| crystal | symmetry | case | method | remark | result | expt. |
|---|---|---|---|---|---|---|
| SrMg$_{2}$As$_{2}$ | P-3m1 | In substitutional on Mg, with 25% indium and -3% equibiaxial strain parallel to (0001) in the ordered crystal's frame | r2SCAN | - | largest spin moment on one atom 0.123 μB | - |
| NaCl-type tin(II) sulfide | - | - | r2SCAN | - | highest zone-centre vibration of the computed cell 103.7 cm⁻¹ | - |
| 8H-zinc(II) sulfide | P6$_{3}$mc | neutral missing Zn atom (site 2 of 4), S-rich environment, 48 atoms per supercell | PET-OMat-S (machine-learned potential) | - | defect formation energy 2.13 eV | - |
| In3GaPSb3 | Cm | - | PBE | doubtful: it includes the strain energy of another functional's geometry | energy of formation -0.08 eV per atom | - |
| PtAs | P63/mmc | (11-20) surface, 5.8 Å film | PBE | doubtful: it includes the strain energy of another functional's geometry | surface energy 0.74 J/m² | - |
| Ge3SSeTe(010) surface | No. 8 | 5.9 Å film | PET-OMAD-S (machine-learned potential) | - | surface energy 0.49 J/m² | - |
| L12 FeNi3 | Pm-3m | - | PET-OMat-S (machine-learned potential) | - | volume 11.0 Å³ per atom | volume = 11.14 Å³/atom (diffraction) |
| AuIn$_{2}$ | Fm-3m | - | PBEsol | - | lattice constant a 6.524 Å | a = 6.51 Å (CaF2 type) |
| Sc$_{6}$CdIn | P-6m2 | neutral Cd interstitial, 24 atoms per supercell | PBEsol | - | density of states within about 0.4 eV of the Fermi level 1.244 states/eV per atom | - |
| Co2GaAs | - | (001) film, about 9 Å thick (on the ordered crystal's own axes), with Pt for the outermost Co | SCAN | doubtful | work function 4.98 eV | - |
| CdHgTe$_{2}$ | P3m1 | (11-20) slab, film thickness 11.5 Å | HSE06 | - | theoretical band gap 1.58 eV | - |
| LaB6 | Pm-3m | (111) surface, 11.9 Å film | PBEsol | - | surface energy 1.80 J/m² | - |
| GaAlN2 | P3m1 | Cd substituting for Al (site 1 of 2), 1 in 8 | HSEsol | - | theoretical widest gap near the Fermi level 2.631 eV; theoretical gap between filled and empty levels 0.000 eV; largest spin moment on one atom 0.229 μB | - |
| Ba$_{2}$SrPbTi$_{4}$O$_{12}$ | Cm | - | MACE-MPA-0 (machine-learned potential) | - | volume 13.1 Å³ per atom | - |
| PtNi3 | Cmmm | - | revTPSS | - | density of states within about 0.4 eV of the Fermi level 1.330 states/eV per atom; spin polarisation near the Fermi level -57.66 %; largest spin moment on one atom 0.784 μB | - |
| CrMo2B12 | Immm | - | PBEsol | - | volume 8.0 Å³ per atom | - |